{"formula": "C3NH5Br", "sg": "P-1", "xc": "LDA", "remark": "doubtful: it relaxed to a cell whose proportions differ from the given one's by over 8%", "V/N [Å^3/atom]": 9.8, "experiment": "volume = 10.66 Å³/atom (100 K, diffraction)"}
{"formula": "AgPtY", "sg": "P21/m", "xc": "HSE06", "V/N [Å^3/atom]": 20.5}
{"formula": "ordered Ta0.75Nb0.25Co2", "sg": "Imm2", "xc": "PBEsol", "V/N [Å^3/atom]": 12.2}
{"formula": "MgHg2S3", "sg": "Cm", "xc": "PET-MAD-S 1.6 (machine-learned potential)", "V/N [Å^3/atom]": 25.0}
{"formula": "Co3Fe12Ni", "sg": "Pm-3m", "xc": "LDA", "V/N [Å^3/atom]": 10.6}
{"formula": "Rb2PdCl3I", "sg": "Amm2", "xc": "PET-OMat-S (machine-learned potential)", "V/N [Å^3/atom]": 37.1}
{"formula": "IrPt2RhSc2Zn2", "sg": "P-4m2", "xc": "PBEsol", "V/N [Å^3/atom]": 14.9}
{"formula": "Cu4FeSe4", "sg": "I-42m", "xc": "PBEsol", "V/N [Å^3/atom]": 18.7}
{"formula": "stannite CuInS4Zn2", "sg": "I-42m", "xc": "r2SCAN", "V/N [Å^3/atom]": 20.3}
{"formula": "ScInSe2", "sg": "R-3m", "xc": "PBEsol", "V/N [Å^3/atom]": 24.2}
{"formula": "ordered Al0.5Ga0.5O", "sg": "Imm2", "xc": "LDA", "remark": "doubtful: it relaxed to a cell whose proportions differ from the given one's by over 8%", "V/N [Å^3/atom]": 12.9}
{"formula": "CsH2O2P", "sg": "Pnma", "xc": "r2SCAN", "V/N [Å^3/atom]": 18.5, "experiment": "volume = 18.31 Å³/atom (298 K, diffraction)"}
{"formula": "AlPb2Zr5", "sg": "I4/mcm", "xc": "PBEsol", "V/N [Å^3/atom]": 21.7}
{"formula": "Ba2Bi2Mg", "sg": "Cmc21", "xc": "PBEsol", "V/N [Å^3/atom]": 38.9}
{"formula": "Ga3N2P", "sg": "P3m1", "xc": "SevenNet-0 (machine-learned potential)", "V/N [Å^3/atom]": 14.8}
{"formula": "FePdSb4", "sg": "P21/c", "xc": "r2SCAN+rVV10", "V/N [Å^3/atom]": 21.5}